When the (100) surface of TiTaSbO₆ (C2, monoclinic) is calculated with r2SCAN meta-GGA, the surface formation energy is 0.60 J m-2.
When SnWO₄ (P2₁/m, monoclinic) is calculated with r2SCAN+rVV10, the ρ is 5.74 g cm⁻³ and the cohesion energy is 5.85 eV atom⁻¹.
We ran HSE06 hybrid DFT on PbBiO₂I (Cmcm, orthorhombic) and found that its magnetic moment per atom is 0.00 Bohr magnetons per atom.
We ran r2SCAN+rVV10 on Cs₂ZnSnTe₄ (I4̄2m, tetragonal) and found that its ΔE_f is -0.80 eV atom⁻¹.
When Bi₆Ti₃O₁₄Te (Pnc2, orthorhombic) is calculated with r2SCAN with the gap of HSE06, with independent particles, the film extinction coefficient at 248 nm is 1.66 and the thin-film refractive index (n) at λ = 248 nm is 3.14.
When chalcopyrite-type ZnGeP₂ is calculated with r2SCANh, the electronic dielectric constant is 9.77, the lowest zone-centre optical mode frequency is 103 cm-1 and the highest phonon frequency at Γ with the non-analytical term correction is 411 cm-1. Experiment gives ZnGeP2 (I-42d) an electronic permittivity of 10.07 (chalcopyrite).
When c-BAs is calculated with HSE06+D3, of the electrons alone, at long wavelengths, the optical anisotropy Δn is 0.000 and the RI is 2.970. When BAs (F-43m) is measured, the refractive index is 3.04 (at 908 nm, Fabry-Perot interference).
We ran r2SCAN meta-GGA on the (100) surface of K3Ga3Sn12Ge8 (Pm-3n) (remark: may be polar) and found that its surface formation energy is 0.74 J m-2.
We ran r2SCAN meta-GGA on the (101) surface of LiBa₂C₃F (P4/mbm, tetragonal) and found that its surface formation energy is 0.62 J m-2.
We ran r2SCAN, intrinsic part, bands filled at 300 K on TaPo₂Te₃ (Cmcm, orthorhombic) and found that its spin-Hall conductivity (SHC) at the r²SCAN level is 187 ħ/e S/cm and its unconventional spin Hall conductivity (r²SCAN, spin polarisation along the spin flow) is 463 ħ/e S/cm.
We ran r2SCAN meta-GGA on YInO₂ (Cm, monoclinic) and found that its volume per atom is 18.0 A^3/atom.
When SrZnOSe (P6₃mc, hexagonal) is calculated with rev-vdW-DF2, the magnetic moment per atom is 0.00 Bohr magnetons per atom.
When Zr₆NbN₈ (P4₃32, cubic) is calculated with r2SCAN meta-GGA, the volume per atom is 12.4 A^3/atom.
We ran r2SCAN meta-GGA on BaMg₂Bi₂ (Pnma, orthorhombic) and found that its ΔE_f is -0.75 eV atom⁻¹.
We ran HSE06 hybrid DFT on ZrTiO₄ (P2/c, monoclinic) and found that its calculated E_g^dir is 5.15 eV, its calculated E_gap with SO coupling is 4.79 eV, its ρ is 5.35 g cm⁻³ and its formation energy with respect to competing phases is 20 meV atom⁻¹. When ZrTiO4 (alloy, Pbcn) is measured, the band gap is 3.65 eV (diffuse reflectance at room temperature). When ZrTiO4 (orthorhombic, Pbcn) is measured, the density is 5.15 g/cm³ (theoretical density from unit cell).
When Sc3ON (R-3) is calculated with r2SCAN meta-GGA (remark: the magnetic order is undecided), the magnetic moment per atom is 0.28 Bohr magnetons per atom.
When ZnB₂O₄ (I4̄, tetragonal) (temperature: 300) is calculated with Boltzmann equation in r2SCAN, the lattice thermal conductivity (κ_xx + κ_yy + κ_zz)/3 at 300 K in r2SCAN is 28.6 W m⁻¹ K⁻¹, the smallest principal value of the lattice thermal conductivity tensor at 300 K from the Boltzmann transport equation with r²SCAN is 28.31 W m⁻¹ K⁻¹, the r2SCAN Boltzmann-transport lattice thermal conductivity anisotropy (highest/lowest direction) at 300 K is 1.03, the average phonon linewidth-to-frequency ratio at 300 K from the Boltzmann transport equation with r2SCAN is 0.98 % and the coherence fraction κ_C/(κ_P + κ_C) at 300 K from r2SCAN BTE calculations is 0.76 %.
When Cd₄SnGe₂SiAs₈ (P2, monoclinic) is calculated with r2SCAN+rVV10, the magnetic moment per atom is 0.00 Bohr magnetons per atom.
We ran r2SCAN meta-GGA on MgB₁₂ (Fm3̄m, cubic) and found that its bulk elastic modulus is 209 GPa.
When NiTh₂Te₆ (Pm, monoclinic) is calculated with r2SCAN meta-GGA, the ΔE_f is -0.97 eV atom⁻¹.
When ZnGa₅Ge₂N₈ (P4̄2m, tetragonal) (spin-orbit: if heavy) is calculated with phonons alone in r2SCAN, at 300 K, the intrinsic (phonon-limited) resistivity ρ at 300 K is 44.78 μΩ·cm and the r2SCAN electron mean free path at 300 K, including any spin-orbit correction is 8.4 nm.
We ran HSE06 hybrid DFT on Cd₂InAsS₂ (Cmc2₁, orthorhombic) and found that its volume per atom is 26.6 A^3/atom.
We ran r2SCAN meta-GGA on YAl₃O₆ (C2/m, monoclinic) and found that its ΔE_f is -3.40 eV atom⁻¹.
When C15b CaMgNi₄ is calculated with r2SCAN meta-GGA, the ratio of the two largest principal plasma energies (smaller/larger) is 1, the solar absorptivity of a planar surface is 35 %, the luminous transmittance in daylight (10 nm film) is 30 %, the negative of the ratio of the real to the imaginary part of the permittivity at 633 nm is 0.55, the optical reflectivity at a wavelength of 633 nm is 64 % and the absolute reflectance anisotropy between polarizations at 633 nm is 0 points.